Simulation summary

| formula | space group | system | functional | remark | result | measured |
|---|---|---|---|---|---|---|
| B1 CsCl | - | - | r²SCAN | doubtful | direction-averaged hole mass m$_{h}$ (harmonic mean) 2.155 m0 | - |
| Pb2 S2 Se1 Sn2 Te1 | Pm | 2 + 2 superlattice | GGA-PBEsol | - | volume 27.8 Å^3/atom | - |
| Cd2 Cl1 P1 | - | sheet | r2SCAN+D3(BJ) | doubtful | E$_{vac}$ − E$_{CBM}$ 4.27 eV | - |
| Sb2SeTe2 | - | sheet | LDA | doubtful | E$_{vac}$ − E$_{VBM}$ 5.50 eV | - |
| InGaTe2 | - | sheet, two layers, parallel, Te over a hollow | MS2 | doubtful | E$_{vac}$ − E$_{VBM}$ 5.24 eV | - |
| Cd1 Hg1 S1 Te1 | R3m | - | Stillinger-Weber (force field) | - | volume 29.0 Å^3/atom | - |
| MoWGe2Si2 | Cmm2 | 2 + 2 superlattice | GGA-PBEsol | - | DOS within ~0.4 eV of E$_{F}$ 0.197 states/eV per atom | - |
| As1 Mg2 Na2 Sb1 | Pccm | 2 + 2 superlattice | GGA-PBEsol | - | volume 24.9 Å^3/atom | - |
| C1 N1 Nb1 Ta1 | P3 | 2 + 2 superlattice | PET-MAD-S 1.6 (machine-learned potential) | - | G$_{H}$ 158.6 GPa; Hill Young's modulus E$_{H}$ 397.3 GPa | - |
| YAgMg | P63/mmc | - | GGA-PBE | - | volume 23.3 Å^3/atom | YAgMg (P-62m): volume 23.37 Å³/atom (diffraction) |
| B1 GdN | - | - | WC | - | magnetization M 3.50 μB per atom | saturation moment per atom 3.5 μB |
| Ge2 Pd1 Pt3 Si2 | P1 | 2 + 2 superlattice | GGA-PBEsol | - | enthalpy of formation -0.62 eV per atom | - |
| S2 Ti1 | - | sheet | HSE03 | - | E$_{vac}$ − E$_{CBM}$ 5.55 eV | - |
| Bi1 Sb1 Se1 Te2 | - | sheet | r2SCAN+rVV10 | doubtful | E$_{vac}$ − E$_{VBM}$ 5.25 eV | - |
| Pb2 S1 Se2 Sn2 Te1 | P4/mmm | 2 + 2 superlattice | GGA-PBE | - | volume 29.5 Å^3/atom | - |
| Bi1 Fe1 O3 | R3c | - | GGA-PBEsol | not the ground state | enthalpy of formation -1.26 eV per atom | - |